Simulation summary

Experiment gives HgO (Pnma) a volume of 16.07 Å³/atom (diffraction). r²SCAN+D3(BJ) predicts that montroydite (HgO) (space group Pnma) has a volume of 16.3 Å³ per atom.
LDA gives trigonal In6PSb5 (space group P3m1) a volume of 32.2 Å³ per atom.
GFN1-xTB (tight binding) gives tetragonal Ga4BAs5 (space group I-4m2) (uniaxially strained by -1% along [100]) a volume of 21.5 Å³ per atom.
PBEsol predicts that rhombohedral Si5Ge3Sn2 (space group R3m) (at a pressure of 1 GPa) has a volume of 23.1 Å³ per atom.
HSE06 predicts that orthorhombic MgCdSeS (space group Pmm2) ((001) in-plane biaxial strain of -0.75%) has a volume of 20.2 Å³ per atom.
PET-OMat-S+D3(BJ) (machine-learned potential) predicts that rhombohedral scandium indium aluminum nitride ScInAl2N4 (space group R-3m) (at a pressure of 2.5 GPa) has a volume of 10.0 Å³ per atom.
r2SCAN predicts that BaSrSe2O6 (space group R-3) (+0.5% uniaxial strain along [1-100]) has a volume of 18.0 Å³ per atom.
HSE06 predicts that orthorhombic platinum palladium silicide Pt3PdSi2 (space group C222) has a volume of 15.3 Å³ per atom.
HSE06 predicts that orthorhombic yttrium hafnium zirconium antimonide Y2HfZrSb2 (space group Immm) has a volume of 25.1 Å³ per atom.
r2SCAN predicts that orthorhombic Pb3C2Ge (space group Imm2) has a volume of 22.6 Å³ per atom.
PBEsol gives CuZn3Te4 (space group P-43m) (+2% biaxial strain in the (110) plane) a volume of 27.3 Å³ per atom.
EAM (force field) gives L11 PdAg a volume of 16.0 Å³ per atom.
PET-OMat-S (machine-learned potential) predicts that monoclinic tantalum titanium carbide TaTi3C2 (space group Pm) has a volume of 13.5 Å³ per atom.
As measured, AuCrS2 (R3m) has a volume of 18.78 Å³/atom (diffraction). HSE06 gives rhombohedral gold chromium sulfide AuCrS2 (space group R-3m) a volume of 19.4 Å³ per atom.
MS0 gives tetragonal intermetallic Ti6Nb4CoPd (space group I4/mmm) ((110) in-plane biaxial strain of +1%) a volume of 16.3 Å³ per atom.
r2SCAN gives Hf3ZrCN2 (space group I4mm) a volume of 13.7 Å³ per atom.
PBEsol gives rhombohedral cadmium mercury zinc telluride CdHg2ZnTe4 (space group R3m) a volume of 32.8 Å³ per atom.
LDA gives cubic aluminum niobium oxide AlNbO4 (space group F-43m) (at a pressure of 8 GPa) a volume of 21.6 Å³ per atom.
SCAN+rVV10 gives monoclinic ZrW2S5Se (space group Cm) (at a pressure of 1.5 GPa) a volume of 19.5 Å³ per atom.
CHGNet 0.3.0 (machine-learned potential) gives stannite Cu2ZnGeS4 (space group I-42m) ((001) in-plane biaxial strain of -1.5%) a volume of 18.9 Å³ per atom.
Experiment gives unstrained KNbO3 (P4mm) a volume of 12.98 Å³/atom (diffraction). TM gives rhombohedral KNbO3 (uniaxially strained by -0.75% along [1-100]) a volume of 13.1 Å³ per atom.
r2SCAN predicts that Ta2TiN3 (space group P63/mmc) has a volume of 10.4 Å³ per atom.
PBEsol gives tetragonal intermetallic Al4In3Ga (space group P4/mmm) a volume of 20.1 Å³ per atom.
r2SCAN predicts that orthorhombic intermetallic NiCo3 (space group Pmmm) has a volume of 10.7 Å³ per atom.